* Mg4Ir10CoNiB4 in P4/m, -2.4% equibiaxial strain in (001): MACE-MPA-0 (machine-learned potential) E(ε) − E(0) 16.20 meV atom⁻¹, average in-plane stress (tensile positive) -8.450 GPa
* Cd3MgS2Se2 in Cmm2: PET-OMat-S (machine-learned potential) minimum optical phonon frequency ω_min at the Γ point (imaginary modes negative) 46.23 cm^-1
* NaTiSSe in Pmm2, +3% biaxial strain in the (001) plane: PET-OMat-S (machine-learned potential) E(ε) − E(0) 5.424 meV atom⁻¹, average in-plane stress (tensile positive) 1.053 GPa
* BiTaSe4 in P-6m2: DFT-r2SCAN electronic density of states near the Fermi level (within about 0.2 eV) 0.704 states/eV per atom
* monoclinic HfO2 in P21/c, +3% equibiaxial strain in (100): GW (G0W0 from PBE) theoretical E_g^dir 5.668 eV [observed: unstrained HfO2 (monoclinic, P21/c): smallest direct gap 5.61 eV (powder, 300 K, diffuse reflectance)]
* NaCl-type TbN: DFT-PBEsol Fermi velocity averaged over the Fermi surface 1.717 10⁵ m/s, max. atomic spin moment m_s 6.313 Bohr magnetons [observed: ordered moment 7 μB (powder, for Tb, neutron diffraction)]
* AuAg2NiIn in R3m: SevenNet-l3i5 (machine-learned potential) VRH shear modulus G 17.21 GPa, aggregate Young's modulus Y (VRH) 48.97 GPa, elastic modulus C11 111.8 GPa, elastic modulus C12 87.48 GPa, elastic modulus C13 103.5 GPa, elastic modulus C33 190.0 GPa
* MgSiO3 in C2/m: r2SCAN+D3(BJ)-ATM electron band mass 0.44 m₀
* Mg2Pb in Fm-3m, -0.75% equibiaxial strain in (001): DFT-PBE volume per atom 27.3 Å3/atom [observed: unstrained Mg2Pb (Fm-3m): volume 26.62 Å³/atom (diffraction)]
* MoSeTe, 2D form: DFT-PBEsol (remark: doubtful) electron affinity (EA) 4.19 eV
* NaMgAs in P4/nmm, -1.5% uniaxial strain parallel to [001]: DFT-PBE theoretical energy band gap 1.02 eV
* ScTaO4 in P-4m2, at 10 GPa: DFT-PBE theoretical E_g^dir 3.236 eV
* BaAl2HfO6 in P4/mmm: DFT (LDA) (remark: doubtful: it includes the strain energy of another functional's geometry) formation enthalpy -3.35 eV per atom
* Pt3Ni3Ge2Si in Pm, -3% equibiaxial strain in (001): DFT-PBEsol electronic density of states near the Fermi level (within about 0.2 eV) 0.254 states/eV per atom, E(ε) − E(0) 17.75 meV atom⁻¹, average in-plane stress (tensile positive) -7.349 GPa
* Li3FeN2 in Ibam: MACE-MPA-0 (machine-learned potential) minimum optical phonon frequency ω_min at the Γ point (imaginary modes negative) 136.9 cm^-1
* AgInAu2Sn in P3m1, -2.4% equibiaxial strain in (10-10): DFT-PBE volume per atom 22.4 Å3/atom
* WZrSe4, 2D form: DFT-PBE work function 5.53 eV
* Rb2FeZn4Sb4 in Cmcm: DFT-PBE a-axis length 12.76 Å, unit-cell parameter b 7.289 Å, c-axis lattice parameter 12.67 Å
* MoAs in I41md: PET-OMAD-S (machine-learned potential) elastic modulus C44 65.51 GPa
* Sc2In2AlN5 in R3m: DFT-PBEsol direction-averaged hole mass m_h (harmonic mean) 0.571 m₀
* Ga2Al3As5 in C2: DFT-PBEsol minimum optical phonon frequency ω_min at the Γ point (imaginary modes negative) 90.32 cm^-1, mean electronic dielectric constant ε_∞ 10.95, isotropically averaged refractive index n(λ → ∞) 3.309
* SnTe in R3m: DFT-PBEsol (remark: doubtful: the cell may not be fully relaxed) mean nearest-neighbour distance 3.129 Å
* Y2CoAl8 in P4/mmm: DFT-PBE electronic density of states near the Fermi level (within about 0.4 eV) 0.328 states/eV per atom, VRH shear modulus G 66.89 GPa, aggregate Young's modulus Y (VRH) 159.4 GPa, elastic modulus C11 182.7 GPa, elastic modulus C12 38.84 GPa, elastic modulus C13 37.38 GPa
* H2Zn2SiO5 in Imm2: DFT-PBEsol direction-averaged hole mass m_h (harmonic mean) 2.572 m₀